LiCaAs (F-43m) by HSE06 → volume 20.6 Å³/atom
KNdPdO<sub>3</sub> (C2/m) by r²SCAN → volume 15.6 Å³/atom [observed: volume = 15.45 Å³/atom (294 K, diffraction)]
Pt<sub>3</sub>Sn<sub>2</sub> (Pnma) by r²SCAN → volume 18.8 Å³/atom
Y<sub>3</sub>SbTe<sub>2</sub> (C2/m) by PBEsol → volume 28.3 Å³/atom
Pd<sub>13</sub>Se<sub>2</sub> (P-1) by r²SCAN → volume 15.4 Å³/atom
CaTh<sub>3</sub>N<sub>4</sub> (P6<sub>3</sub>/mmc), no spin by r²SCAN → volume 17.1 Å³/atom
K2AuP (Cmcm) by r2SCAN+rVV10 → volume 27.1 Å³/atom [observed: volume = 27.90 Å³/atom (diffraction)]
Sr6ZrO8 (Fm-3m) by r²SCAN → volume 17.4 Å³/atom
Pr<sub>2</sub>Pd<sub>2</sub>Ag (P4/mbm) by r²SCAN → volume 23.6 Å³/atom
Mn<sub>8</sub>Co (I4/mmm) by r²SCAN → volume 14.1 Å³/atom
Bi4Te3Se3 (Cm) by optB86b-vdW → volume 31.8 Å³/atom
ordered Hf<sub>0.875</sub>Zr<sub>0.125</sub>O<sub>2</sub> (P-1) by r2SCAN+rVV10 → volume 11.4 Å³/atom